Simulation summary

Task: estimate the RPA@PBEsol result for HfRuNiSi2 in I-4m2 (remark: doubtful: it includes the strain energy of another functional's geometry).
Answer: formation energy per atom -0.64 eV atom⁻¹

Q: What does DFT-LDA give for Ge3C5 in P1 (remark: doubtful: it includes the strain energy of another functional's geometry)?
A: The formation energy per atom is 0.81 eV atom⁻¹.

Q: What does HSE06 hybrid DFT give for alpha-SnS in Pnma ((001) biaxial strain, ε = -1.5%) (remark: without LO-TO splitting)?
A: The highest optical phonon frequency at Γ is 300 1/cm.

Q: What does rMS-RPBEl give for theta-Al2Cu in I4/mcm?
A: The cell volume per atom is 14.7 Å^3/atom.
Experiment gives it a volume of 14.96 Å³/atom (diffraction).

Task: estimate the r2SCAN+rVV10 result for BiSbSTeSe in Cm.
Answer: cell volume per atom 29.0 Å^3/atom

Q: What does r2SCAN meta-GGA give for LaCoNiB2 in I-4m2?
A: The cell volume per atom is 13.2 Å^3/atom.

Q: What does DFT (PBEsol) give for GaIn2As2Sb in I-4m2?
A: The cell volume per atom is 28.3 Å^3/atom.

Task: estimate the r2SCAN+SOC result for Pd2AuAl in P4/mmm.
Answer: cell volume per atom 15.1 Å^3/atom